DFT results

Compound & Symmetry & Case & Theory & Remark & Cell volume per atom [Å^3/atom] & measured \\
\hline
SnPbGe$_{3}$Si$_{3}$ & #6 & biaxially strained by -0.8% in the (001) plane & WC & - & 24.7 & - \\
V$_{2}$In & #139 & - & PET-OMat-S (machine-learned potential) & - & 16.3 & - \\
CaCoAlSi$_{2}$ & #119 & - & DFT (PBEsol) & - & 15.9 & - \\
MoGeAs & P3212 & - & BEEF-vdW & - & 16.1 & - \\
NiAu3 & P63/mmc & - & OFR2 & - & 15.5 & - \\
CaPdAl & P4/nmm & - & hybrid DFT (HSE06) & - & 21.8 & - \\
In$_{2}$Ga$_{3}$P$_{3}$As$_{2}$ & #160 & biaxially strained by +1% in the (11-20) plane & DFT (PBEsol) & - & 23.5 & - \\
ScGa$_{2}$AlN$_{4}$ & #25 & +2% uniaxial deformation along [100] & N12 & - & 11.7 & - \\
KScIn$_{2}$Br$_{6}$ & #146 & - & PET-OMat-S (machine-learned potential) & - & 37.8 & - \\
HfTi$_{2}$Au$_{2}$NiAl$_{3}$ & #38 & - & AM05 & - & 16.1 & - \\
La$_{3}$O$_{4}$Br & #123 & - & DFT (PBEsol) & - & 19.4 & - \\
La2Rh2Ag & P2/m & -1.2% biaxial strain in the (001) plane & DFT (r2SCAN) & - & 23.3 & - \\
CSi3 & P-6m2 & - & optPBE-vdW & - & 15.2 & - \\
Cs$_{2}$TlTaSe$_{4}$ & #121 & - & hybrid DFT (HSE06) & - & 38.6 & - \\
Zr6AlO & R-3 & - & DFT (r2SCAN) & - & 19.8 & - \\
Sn3STe5 & R3 & - & HSE06+D3(BJ) & doubtful: it relaxed to a cell whose proportions differ from the given one's by over 8% & 28.0 & - \\
WNbS$_{3}$Te & #156 & - & rVV10 & - & 21.0 & - \\
rutile GeO2 & P42/mnm & - & AM05 & - & 9.7 & volume = 9.20 Å³/atom (diffraction) \\
Ba$_{2}$CuNiGe$_{6}$ & #38 & under 4 GPa pressure & MACE-MPA-0 (machine-learned potential) & - & 20.2 & - \\
TlSe-type InGaTe$_{2}$ & #140 & - & r2SCAN+rVV10 & - & 29.7 & - \\
epsilon-Ti2N & P42/mnm & -1% biaxial strain in the (110) plane & DFT (LDA) & - & 11.6 & unstrained Ti2N (P42/mnm): volume = 12.37 Å³/atom (diffraction) \\
Ga4AlP4Sb & Imm2 & - & DFT (r2SCAN) & - & 21.8 & - \\
Ga2Al2N3P & P3m1 & - & DFT (PBEsol) & - & 12.8 & - \\
Ba$_{2}$Zn$_{4}$Al$_{2}$SiGe & #38 & - & vdW-DF3-opt2 & - & 21.4 & - \\
BaLaZn$_{2}$Si$_{2}$ & #164 & biaxially strained by -1% in the (0001) plane & SevenNet-l3i5 (machine-learned potential) & - & 24.4 & - \\
CuS & #186 & - & DFT (r2SCAN) & - & 17.2 & CuS (P63/mmc): volume = 17.01 Å³/atom (diffraction) \\
LaNiCuGa & R3m & - & DFT (PBEsol) & - & 18.3 & - \\
Cd2Hg3ZnS6 & Cm & - & SevenNet-0 (machine-learned potential) & - & 25.7 & - \\
Cs$_{2}$AgAuTiS$_{4}$ & #21 & - & DFT (LDA) & - & 25.2 & - \\
L12 Pt$_{3}$Mg & - & - & PET-MAD-S 1.6 (machine-learned potential) & - & 15.2 & Pt3Mg (P4/mmm): volume = 14.00 Å³/atom (diffraction) \\
MgSe & Cm & - & r2SCAN+D3(BJ) & - & 25.9 & - \\
Pb$_{2}$Cd$_{2}$S$_{3}$Te & #8 & - & hybrid DFT (HSE06) & - & 26.3 & - \\